- cadmium orthosilicate (Cd$_{2}$SiO$_{4}$) in #122: PBE volume 14 A^3/atom
- K2PdI6 in I4/m: r²SCAN+rVV10 volume 36 A^3/atom
- BaMg$_{4}$CdP$_{4}$ in #164: r2SCAN volume 23 A^3/atom
- Ca$_{6}$Ti$_{6}$GeF$_{40}$ in #1: r²SCAN+U volume 16 A^3/atom
- Na$_{2}$CuAs in #63: HSEsol volume 21 A^3/atom
- La2CBr2 in R-3m: r2SCAN volume 29 A^3/atom
- Na$_{8}$Tl$_{3}$In$_{3}$Ga$_{2}$ in #160: r2SCAN volume 24 A^3/atom
- Li$_{7}$TmPt$_{2}$ in #166: r2SCAN volume 17 A^3/atom
- Sc$_{6}$Ni$_{16}$P$_{7}$ in #225: r2SCAN volume 12 A^3/atom
- cobalt orthoborate (Co$_{3}$(BO$_{3}$)$_{2}$) in #58: r²SCAN+U volume 10 A^3/atom [experiment: volume 9.49 Å³/atom (diffraction)]
- Li2BaGe in Pmmn: r2SCAN volume 25 A^3/atom
- Sc$_{3}$Zr$_{5}$Co$_{4}$Si$_{8}$ in #25: r2SCAN volume 16 A^3/atom
- Sc$_{6}$Co$_{6}$Ni$_{16}$Al in #225: r2SCAN volume 13 A^3/atom
- ordered CsSn$_{0.5}$Ge$_{0.5}$Br$_{3}$ in #160: r²SCAN+rVV10 volume 36 A^3/atom
- AgMn$_{4}$F$_{12}$ in #229: PBE volume 15 A^3/atom
- Bi$_{2}$O$_{5}$ in #15, spin-paired calculation: PBE volume 14 A^3/atom
- Na$_{2}$FeO$_{3}$ in #36: r2SCAN volume 14 A^3/atom
- La$_{3}$AcN$_{2}$Te$_{3}$ in #8: r²SCANh volume 29 A^3/atom
- Mg4As2Te in R-3m: r²SCAN+rVV10 volume 22 A^3/atom
- monoclinic RbLi₂Ag₂Br₅ in C2: r2SCAN volume 28 A^3/atom
- BaThF6 in P-6m2: HSE06 volume 15 A^3/atom
- KNa2Cu3P2 in R-3m: r2SCAN volume 19 A^3/atom
- lutetium oxyfluoride (LuOF) in #109: r2SCAN volume 16 A^3/atom
- WNi$_{3}$P$_{2}$ in #11: r2SCAN volume 12 A^3/atom